DFT results

ordered Cd0.25Hg0.75S (space group #215), lattice fixed to that of MgHg3S4; DFT-HSE06; stiffness matrix element C44: 25.46 GPa; polycrystalline Poisson's ratio ν (Hill average): 0.386; aggregate compressional wave velocity VP: 3.603 km/s; aggregate shear-wave velocity VS: 1.551 km/s; θD from elastic constants: 178.2 K
C10H6Cl2N2O4 (space group P-1), +1% biaxial strain in the (001) plane; HSE06+D3(BJ) (remark: doubtful: the cell isn't fully relaxed); calculated VBM–CBM gap: 2.45 eV
Ga4S4SeTe (space group #12), under 12 GPa pressure; DFT-r2SCAN; D(E) averaged from about 0.2 eV below to about 0.2 eV above EF: 0.378 states/eV per atom
AgAlSiTe4 (space group #82), +1.6% strain applied along the [001] axis; B1WC; V/N: 29.6 A^3/atom
RbTlIn2Cl4 (space group #10); DFT-r2SCAN; B0: 21 GPa
MoReS2Te2 (space group #8), shear strain of +2.4% between the [001] and [010] directions; optB88-vdW; D(E) averaged from about 0.4 eV below to about 0.4 eV above EF: 0.269 states/eV per atom
La4SnSbTe2 (space group #10); DFT-HSE06; V/N: 34.7 A^3/atom
LaMnSbO6 (space group P312), -2% biaxial strain in the (0001) plane; DFT-HSE06; calculated VBM–CBM gap: 4.25 eV
MoCoGe (space group #186), under 6 GPa pressure; mBEEF; calculated VBM–CBM gap: 0.00 eV
C5H3I2N (space group #42); BEEF-vdW; B0: 6 GPa
Pd2FeCo (space group #44); DFT-PBEsol; total magnetic moment per atom: 1.33 μ_B/atom
LaCuAl4Ge2 (space group #166); DFT-r2SCAN; D(E) averaged from about 0.2 eV below to about 0.2 eV above EF: 0.178 states/eV per atom
Hf3CuCo2 (space group #164); PET-OMat-S (machine-learned potential); Voigt–Reuss–Hill shear modulus: 45.23 GPa; polycrystalline Young's modulus (Hill): 122.9 GPa; stiffness matrix element C11: 207.0 GPa; stiffness matrix element C12: 116.5 GPa; stiffness matrix element C13: 113.5 GPa; stiffness matrix element C33: 204.6 GPa
In4Ga2AlP7 (space group #160), +0.5% strain applied along the [1-100] axis; DFT-r2SCAN; conduction-band effective mass: 0.13 m0
CuCo3 (space group #187); DFT (LDA); total magnetic moment per atom: 1.13 μ_B/atom
Sc2IrNi2Pt (space group #15); PET-OMat-S (machine-learned potential); aggregate shear-wave velocity VS: 2.642 km/s; θD from elastic constants: 353.2 K
Mg4ZnCdO6 (space group C2), +1% uniaxial strain along [010]; GLLB-SC; calculated direct gap Eg,dir: 4.329 eV
RhZn2Ga (space group P21/m), -0.5% biaxial strain in the (001) plane; DFT-PBEsol; D(E) averaged from about 0.2 eV below to about 0.2 eV above EF: 0.385 states/eV per atom; energy difference ΔE with respect to the unstrained lattice: 0.680 meV per atom; avg. in-plane stress (+ = tension): -1.269 GPa
C7H11NO4 (space group #4); DD-r²SCANH; calculated VBM–CBM gap: 8.63 eV
CaSnO3 (space group P4/mbm); TASK; strong-absorption edge at α = 10 × 10⁴ cm⁻¹: 5.308 eV; R(589 nm): 8.482 %; index of refraction at 589 nm: 1.822; extinction coefficient at 589 nm: 0.000; index of refraction at 193 nm: 2.077; extinction coefficient at 193 nm: 0.278
HfMnRhNi (space group F-43m); DFT-PBEsol (remark: without LO-TO splitting); highest optical phonon frequency at Γ: 200 1/cm
YMnFeGe2 (space group #119), (001) biaxial strain, ε = +1.5%; DFT-PBEsol; V/N: 16.1 A^3/atom
Ga3AlSbAs3 (space group #156); BEEF-vdW; stiffness matrix element C44: 28.61 GPa; polycrystalline Poisson's ratio ν (Hill average): 0.238; hardness (Vickers, empirical estimate): 5.220 GPa; aggregate compressional wave velocity VP: 4.614 km/s; aggregate shear-wave velocity VS: 2.705 km/s; θD from elastic constants: 302.9 K
Pt2Mo-type VNi2 (space group #71); DFT (LDA); V/N: 10.6 A^3/atom [experiment: volume = 11.57 Å³/atom (diffraction)]